First-principles data

AlIn₃Si₂S₂ (C2, no. 5) by DFT (PBEsol) (remark: doubtful) -> static permittivity 16
InSb (P4/nmm, no. 129) by rVV10 (remark: without LO-TO splitting) -> top optical phonon 138 cm⁻¹ [observed: InSb (zincblende, F-43m): highest zone-centre phonon = 179.6 cm⁻¹ (300 K, polarized micro-Raman)]
HfTaSi₂C₄ (P3m1, no. 156) by DFT (PBEsol) -> energy of formation 0.0 eV per atom
chalcopyrite CuAlSe₂ (I4̄2d, no. 122) by rVV10 -> energy of formation -0.6 eV per atom
Cu₂CdGeS₃Se (Cm, no. 8) by DFT (r2SCAN) -> calculated band gap 0.6 eV
NbCoGa₂ (P4/mmm, no. 123), ε_[100] = -3%, uniaxial by DFT (PBEsol) -> lowest optical phonon at the zone centre (negative if imaginary) 122.0 cm⁻¹
SrCu₄P₂ (R3̄m, no. 166) by PET-MAD-S 1.6 (machine-learned potential) -> lowest optical phonon at the zone centre (negative if imaginary) 75.09 cm⁻¹
InGa₃Te₂S₂ (P3m1, no. 156), at 6 gigapascals by HSE06+D3(BJ) -> volume 23 Å³ per atom
Sc₃AlO (Pmmm, no. 47) by DFT (r2SCAN) -> energy of formation -1.5 eV per atom
ScGaAl₂N₄ (P3m1, no. 156), ε_[0001] = +1%, uniaxial by PET-OMat-S (machine-learned potential) -> volume 12 Å³ per atom
Hf₄Ga₂CN (P3̄m1, no. 164), cell parameters taken from Ti₄Ga₂CN by SCAN+rVV10 -> density of states within about 0.2 eV of the Fermi level 0.305 states/eV per atom
ZrMo2O8 (Pmn21), +1.6% biaxial strain in the (001) plane by DFT (PBEsol) -> lowest optical phonon at the zone centre (negative if imaginary) 35.97 cm⁻¹, mean electronic relative permittivity 3.691, long-wavelength refractive index (mean over directions) 1.921
TiIrCu4 (F-43m) by DFT-LDA -> density of states within about 0.2 eV of the Fermi level 0.759 states/eV per atom
Ni₄Zn₃Al (I4/mmm, no. 139) by SevenNet-l3i5 (machine-learned potential) -> energy of formation -0.4 eV per atom
Li₃PTeSe₃ (Cm, no. 8), (100) plane strained biaxially by +0.75% by DFT (PBEsol) -> calculated band gap 1.4 eV
Mg₃CdSe₂Te₂ (R3m, no. 160) by DFT (r2SCAN) -> hole mass (harmonic mean over directions) 0.462 m_e
ordered In₀.₂₅Ga₀.₇₅N (Pmm2, no. 25), at 8 gigapascals by DFT (r2SCAN) -> calculated band gap 1.4 eV [observed: In0.25Ga0.75N (alloy, P63mc): band gap = 2.55 eV (film, 105 nm, 295 K, optical transmission)]
Ge₂N₂O (I4/mmm, no. 139) by PBEsol+U -> density of states within about 0.2 eV of the Fermi level 0.129 states/eV per atom
CoAuCu (P3m1, no. 156), (112̄0) plane strained biaxially by +3% by MACE-MPA-0 (machine-learned potential) -> energy relative to the unstrained cell 16.54 meV/atom, mean in-plane stress, positive in tension 6.115 GPa
AuAsTe4 (C2/m), +1.5% uniaxial strain along [100], other dimensions held by DFT (r2SCAN) -> calculated band gap 0.0 eV
Pt₂Cu₃ (R3̄m, no. 166), (0001) plane strained biaxially by +1.2% by MEAM (force field) -> lowest optical phonon at the zone centre (negative if imaginary) 45.76 cm⁻¹
Ca₂LuS₃ (P3̄m1, no. 164) by DFT (PBEsol) (remark: without LO-TO splitting) -> top optical phonon 312 cm⁻¹
LiGaSeS (I2₁2₁2₁, no. 24), (001) plane strained biaxially by +1.5% by DFT (PBEsol) -> calculated band gap 2.5 eV
WIn₂SbO₈ (Cmmm, no. 65) by MS1 -> calculated band gap 0.0 eV
Sc₃Zr (Cmmm, no. 65) by r²SCAN+rVV10 (remark: doubtful: it includes the strain energy of another functional's geometry) -> energy of formation 0.1 eV per atom
ErMnCo4 (F-43m) by SevenNet-0 (machine-learned potential) -> bulk modulus 116 GPa
CaAgSeI (R3̄m, no. 166) by SCAN -> calculated smallest direct gap 1.968 eV
CsCu2F3 (Immm) by hybrid DFT (HSE06) -> mean electron mass 0.56 electron masses
B₂PSb (R3m, no. 160), (112̄0) plane strained biaxially by +4.5% by r²SCAN50 -> calculated smallest direct gap 3.604 eV
KBiTi₂O₆ (P4mm, no. 99) by DFT (r2SCAN) -> volume 13 Å³ per atom
ordered In₀.₅Ga₀.₅S (P3m1, no. 156) by PET-OMat-S+D3(BJ) (machine-learned potential) -> lowest optical phonon at the zone centre (negative if imaginary) 21.95 cm⁻¹
BaMg2O3 (Immm), at 2 GPa by DSH -> calculated band gap 6.2 eV